cubic calcium fluoride, +0.5% [001] uniaxial strain by PBE+D3 -> energy relative to the unstrained cell 0.148 meV/atom, uniaxial stress, positive in tension 0.683 GPa
AlInSc₂N₄ (R3m) by PBEsol -> computed band gap 0.92 eV
2H-tin(IV) sulfide (P3̄m1), (0001)-plane biaxial strain: +1%, cell clamped out of plane by LDA -> lowest optical phonon at the zone centre (negative if imaginary) 200.1 cm⁻¹
wurtzite CdTe (P63mc) by PET-OMat-S (machine-learned potential) -> mean lattice thermal conductivity at 300 K 4.549 W/(m K), lattice thermal conductivity across the c axis at 300 K 4.358 W/(m K), lattice thermal conductivity along the c axis at 300 K 4.932 W/(m K), mean lattice thermal conductivity at 300 K with a single isotope of each element 4.617 W/(m K); vs measured: CdTe (F-43m): thermal conductivity = 0.06 W/(cm K) (298 K, approximate value); CdTe (sphalerite, F-43m): thermal conductivity = 5.85 W/(m K) (300 K)
B1 rubidium hydride by PBEsol -> hole mass (harmonic mean over directions) 0.826 m_e, shear modulus (Hill average) 9.15 GPa, Young's modulus (Hill average) 22.06 GPa, elastic constant C11 28.38 GPa, elastic constant C12 4.59 GPa
rock-salt magnesium sulphide, (001)-plane biaxial strain: +2%, cell clamped out of plane by PBEsol -> mean electron mass 0.35 m_e
InAg (P3̄m1) by PBEsol (remark: without LO-TO splitting) -> top optical phonon 161 cm-1
Sn₃SiO₈ (Immm) by PBEsol -> hole mass (harmonic mean over directions) 1.377 m_e, shear modulus (Hill average) 90.19 GPa, Young's modulus (Hill average) 235.9 GPa, highest zone-centre vibration of the computed cell 797.2 cm⁻¹, energy of mixing from SnO2 and SiO2 in the P42/mnm structure 85.95 meV/atom, Poisson's ratio (Hill average) 0.308
calcium cyanamide (CaCN₂) (R3̄m), biaxial ε∥ = +0.8%, (0001) plane by r2SCAN -> volume 14.7 Å³/atom; vs measured: unstrained CaCN2 (R-3m): volume = 14.54 Å³/atom (diffraction)
Bi₂LuO₄I (P4/mmm) by PBEsol -> lowest optical phonon at the zone centre (negative if imaginary) 58.59 cm⁻¹, mean lattice thermal conductivity at 300 K 4.932 W/(m K), lattice thermal conductivity across the c axis at 300 K 6.825 W/(m K), lattice thermal conductivity along the c axis at 300 K 1.145 W/(m K), mean lattice thermal conductivity at 300 K with a single isotope of each element 4.933 W/(m K)
AlInSb₂ (P4̄m2) by PBEsol -> volume 31.8 Å³/atom
AlB₃N₄ (P4̄m2) by GFN1-xTB (tight binding) -> volume 7.2 Å³/atom
ZrW3N4 (Pm-3m), on the lattice of ZrTi3N4 by PBEsol -> mean distance to the nearest neighbour 2.157 Å, mean distance from the W site to its 6 nearest neighbours 2.157 Å
CSi₇ (P3m1) by PBEsol -> elastic Debye temperature 620.8 K
NiRuZrSi₂ (I4̄m2) by r2SCAN -> computed band gap 0.00 eV
rock-salt ScS (Fm-3m) by PBE -> bulk modulus 101 GPa